Computed values

[r2SCAN] Ir4CuIn4 [Imm2]: V/N = 18.5 Å³ per atom
[r2SCAN] ordered Mg0.6Zn0.4O [Cmcm]: V/N = 11.1 Å³ per atom
[r2SCAN] LiZn3Ti2V2N8 [P-4]: V/N = 11.6 Å³ per atom
[r2SCAN] Mo2O3 [R-3c]: V/N = 10.5 Å³ per atom
[r2SCAN+rVV10] Ni3FeV4Te8 [Pm]: V/N = 22.3 Å³ per atom
[r2SCAN+U] BaCuFeF6 [P2_1/c]: V/N = 14.3 Å³ per atom
[r2SCAN] Cs4NaPbNS3 [P-1]: V/N = 38.9 Å³ per atom
[r2SCAN] MgZn12Sc11O12 [P-1], no spin: V/N = 14.0 Å³ per atom
[r2SCAN] Mn2Ge [P4/nmm]: V/N = 14.7 Å³ per atom
[HSE06] corundum-type titanium(III) oxide [R-3c]: V/N = 10.5 Å³ per atom; vs measured: volume 10.44 Å³/atom (diffraction)
[r2SCAN] Cu3Zn2O5 [P222]: V/N = 11.2 Å³ per atom
[r2SCAN+rVV10] Ni2·H2O [Cmm2]: V/N = 8.1 Å³ per atom
[r2SCAN+U] Ba3LaMo3O12 [P-1]: V/N = 13.9 Å³ per atom
[PBEsol] BaNiSi2O6 [I4/mmm]: V/N = 13.4 Å³ per atom
[r2SCAN+U] Ni3SiO5 [Pnma]: V/N = 10.4 Å³ per atom
[r2SCAN] CeMnFeB6 [C2/m]: V/N = 9.2 Å³ per atom
[r2SCAN] GaTi2SiN5 [C2/c]: V/N = 10.6 Å³ per atom
[r2SCAN+rVV10] Ti2MnNiSi2 [Pmn2_1]: V/N = 13.4 Å³ per atom
[r2SCAN+rVV10] Re2RuZn2P3 [Pm]: V/N = 14.5 Å³ per atom
[r2SCAN] Pt2NiIn [P4/mmm]: V/N = 15.2 Å³ per atom
[r2SCAN] WGaSi [P4/nmm]: V/N = 15.3 Å³ per atom
[r2SCAN] Ac2Ni3O9 [I23]: V/N = 12.5 Å³ per atom
[r2SCAN] ScZr2Nb2Mn4Fe4Al2 [I-4]: V/N = 15.3 Å³ per atom
[r2SCAN+rVV10] Y2FeS5 [Pnnm]: V/N = 19.4 Å³ per atom